{"compound": "GaAlO3", "space_group": "R3m", "expt.": "GaAlO3 (alloy, R-3c): band gap 6.45 eV (film, XPS energy-loss onset)", "method": "r2SCAN+D3(BJ)", "calculated bandgap [eV]": 2.71}
{"compound": "rock-salt CaO", "space_group": "Fm-3m", "expt.": "band gap 7.0 eV", "method": "GW (G0W0 from PBE)", "calculated bandgap [eV]": 5.94}
{"compound": "Al2GaPSb2", "space_group": "Cm", "system": "on the lattice of GaAl2PAs2", "method": "BLYP+D3", "calculated bandgap [eV]": 0.84}
{"compound": "cubic BN", "system": "+2% biaxial strain in the (111) plane", "expt.": "unstrained BN (zincblende, F-43m): band gap 6.4 eV (300 K, indirect)", "method": "GW (G0W0 from PBEsol)", "calculated bandgap [eV]": 5.91}
{"compound": "MoNbRhTi", "space_group": "F-43m", "method": "DFT (LDA)", "calculated bandgap [eV]": 0.00}
{"compound": "AlGaInSb3", "space_group": "Imm2", "method": "HSE06@PBE", "calculated bandgap [eV]": 0.88}
{"compound": "alpha-BeO4S", "system": "-1% biaxial strain in the (001) plane", "method": "DFT (PBE)", "calculated bandgap [eV]": 7.08}
{"compound": "MgZnSe2", "space_group": "P3m1", "system": "+2% biaxial strain in the (0001) plane", "method": "HSE06@PBE", "calculated bandgap [eV]": 2.42}
{"compound": "cubic AlP", "system": "+1.2% biaxial strain in the (001) plane", "expt.": "unstrained AlP (zincblende, F-43m): band gap 2.52 eV (300 K, indirect)", "method": "HSE06@PBE", "calculated bandgap [eV]": 2.17}
{"compound": "Si3Sn", "space_group": "P3m1", "system": "+2% biaxial strain in the (0001) plane", "method": "hybrid DFT (HSE06)", "calculated bandgap [eV]": 0.49}
{"compound": "NScTi2", "space_group": "P63/mmc", "method": "DFT (PBE)", "calculated bandgap [eV]": 0.00}
{"compound": "zinc-blende ZnS", "space_group": "F-43m", "system": "at 3 GPa", "expt.": "ZnS (sphalerite, F-43m) at ambient pressure: band gap 3.7 eV (0 K)", "method": "DFT (PBEsol)", "calculated bandgap [eV]": 2.24}
{"compound": "CaCN2", "space_group": "R-3m", "system": "+0.8% biaxial strain in the (0001) plane", "method": "GLLB-SC", "calculated bandgap [eV]": 6.63}
{"compound": "AgPdSn2", "space_group": "P-3m1", "method": "optB86b-vdW", "calculated bandgap [eV]": 0.00}
{"compound": "zinc-blende HgTe", "expt.": "band gap 0.0 eV (zincblende, 298 K, zero-gap, direct)", "method": "PBE0", "calculated bandgap [eV]": 0.00}
{"compound": "AgAl", "space_group": "P-3m1", "method": "DFT (r2SCAN)", "calculated bandgap [eV]": 0.00}
{"compound": "PtP2", "space_group": "Pa-3", "system": "on the lattice of NiP2", "method": "DFT (LDA)", "calculated bandgap [eV]": 0.95}
{"compound": "P2SnZn", "space_group": "I-42d", "system": "on the lattice of ZnSnAs2", "expt.": "unstrained P2SnZn (chalcopyrite, I-42d): band gap 1.6 eV", "method": "DFT (LDA)", "calculated bandgap [eV]": 0.30}
{"compound": "3R-CaSi2", "space_group": "R-3m", "system": "+2.4% uniaxial strain along [1-100], other dimensions held", "expt.": "unstrained CaSi2 (3-layer polytype, R-3m): band gap 0 eV (metallic, no gap)", "method": "DFT (PBEsol)", "calculated bandgap [eV]": 0.00}
{"compound": "Al3In", "space_group": "I4/mmm", "method": "DFT (LDA)", "calculated bandgap [eV]": 0.00}
{"compound": "H-phase CSTi2", "system": "at 5 GPa", "expt.": "CSTi2 (MAX phase, P63/mmc) at ambient pressure: band gap 0 eV (a metal, no gap)", "method": "DFT (LDA)", "calculated bandgap [eV]": 0.00}
{"compound": "orthorhombic FeSe2", "system": "at 6 GPa", "expt.": "FeSe2 (Pnnm) at ambient pressure: band gap 0.9 eV", "method": "hybrid DFT (HSE06)", "calculated bandgap [eV]": 1.53}
{"compound": "CrV3", "space_group": "Fm-3m", "method": "AM05", "calculated bandgap [eV]": 0.00}
{"compound": "MgPt", "space_group": "P-6m2", "method": "PBE+SOC", "calculated bandgap [eV]": 0.00}